1. alpha-Ga2O3, (0001)-oriented surface, 11.2 Å film: PBEsol ionization potential 6.91 eV
2. AlAuLaMg (space group F-43m), La_Al^0, 32-atom cell: PBE mean outward shift of the defect site's first shell of neighbours 0.148 Å, largest shift of a host atom 0.184 Å
3. In3Ga5Sb8 (space group Pm), Sn substituting for Ga (site 4 of 5), 1 in 10: PBE lattice constant a 7.875 Å, lattice constant b 4.557 Å, lattice constant c 14.98 Å, mean distance from the doped site to its 4 nearest neighbours 2.907 Å, change in volume per atom 2.013 %
4. ZnMgO2 (space group Cm), Li_i^0, 36-atom cell, from the pure elements: rSCAN (remark: doubtful: it includes the strain energy of another functional's geometry) defect formation energy 0.62 eV
5. stannite GaZn2CuSe4 (space group I-42m), Vac_Ga^0, 32-atom cell: PBEsol mean outward shift of the defect site's first shell of neighbours -0.153 Å, largest shift of a host atom 0.155 Å
6. ZrGeO4 (space group I41/a): PET-OMAD-S+D3(BJ) (machine-learned potential) volume 10.2 Å³ per atom [experiment: volume 10.41 Å³/atom (diffraction)]
7. Sn2AuCu5 (space group Amm2): r2SCAN density of states within about 0.4 eV of the Fermi level 0.256 states/eV per atom
8. NiSi (space group Pmmn), (010) surface, 9.8 Å film: r2SCAN work function 4.99 eV [experiment: NiSi (Pnma): work function 4.82 eV]
9. Hf2Mo2CN (space group Cmmm), (100) surface, 10.4 Å film: PBE density of states within about 0.2 eV of the Fermi level 0.787 states/eV per atom
10. ScGeSbTe4 (space group R3m), neutral Sc-on-Sb antisite, 28-atom cell, from the pure elements: LDA (remark: doubtful: it includes the strain energy of another functional's geometry) defect formation energy -2.60 eV
11. Ga2Al2Te2SeS, two-dimensional (2D) nanosheet: PBE+D3 (remark: doubtful) electron affinity 3.94 eV
12. YLa (space group P-6m2): SevenNet-l3i5 (machine-learned potential) energy of formation 0.02 eV per atom
13. alpha-Al2O3, (0001)-oriented surface, 8.7 Å film: PBEsol+D3(BJ) (remark: doubtful: it includes the strain energy of another functional's geometry) surface energy 2.11 J/m² [experiment: Al2O3 (R-3c): mean surface energy 1 J/m² (from equilibrium with liquid nickel, sessile drop)]
14. CoNi2Al3 (space group P21/m), (010) surface, 6.0 Å film: PET-OMat-S (machine-learned potential) surface energy 1.66 J/m²
15. LiGaC (space group F-43m): GW (G₀W₀@PBE) computed band gap 1.37 eV
16. Hf2GeSiO8 (space group I-4), Vac_Hf^0 (site 1 of 2), 24-atom cell: PBEsol net spin moment of the cell 4.001 μB, largest spin moment on one atom 0.618 μB